Simulation summary

Ga2Al2N3P (Pmm2)
functional: MN12-SX
calculated energy gap: 0.81 eV

ordered InP₀.₂As₀.₈ (I-4m2, #119)
functional: GFN1-xTB (tight binding)
atomic volume: 27.8 Å³ per atom

ordered In₀.₂₅Ga₀.₅Al₀.₂₅Sb₀.₅As₀.₅ (Cm, #8), -3% uniaxial strain along [001]
functional: mBEEF
strain energy Es: 5.536 meV atom⁻¹
uniaxial stress σ (positive in tension): -2.384 GPa

Hf3BN2 (Immm), -1.5% biaxial strain in the (001) plane
functional: r²SCAN+rVV10
density of states within about 0.2 eV of the Fermi energy: 0.213 states/eV per atom
strain energy Es: 9.701 meV atom⁻¹
mean in-plane stress σ∥ (positive = tensile): -8.677 GPa

TiNb₄AlC₂ (P-6m2, #187)
functional: MACE-MPA-0 (machine-learned potential)
atomic volume: 15.0 Å³ per atom

AuAlTe2 (R-3m)
functional: DFT-PBEsol
atomic volume: 29.1 Å³ per atom

WRu3 (I4/mmm)
functional: DFT-r2SCAN
product of resistivity and electron mean free path in the ab plane: 6.305 10⁻¹⁶ Ω m²
(ρλ)_c: 6.214 10⁻¹⁶ Ω m²

TiRuSi₂ (Pmn2₁, #31)
functional: DFT-PBEsol
atomic volume: 13.6 Å³ per atom

MgPt₂Sn (I4/mmm, #139)
functional: DFT (LDA)
E_form: -0.64 eV/atom

SrBa2Zn2Ga2 (R-3m)
functional: DFT-PBEsol
bulk elastic modulus: 18 GPa

Fe₇Al₂ (P-3m1, #164)
functional: DFT-HSE06
magnetization M: 2.13 μ_B/atom

WCl6 (R-3), at 2 GPa
functional: HSE06+D3
remark: without LO-TO splitting
top zone-centre optical mode: 429 cm⁻¹
measured: WCl6 (R-3) at ambient pressure: highest zone-centre phonon = 409 cm⁻¹ (powder, 295 K, FT-Raman)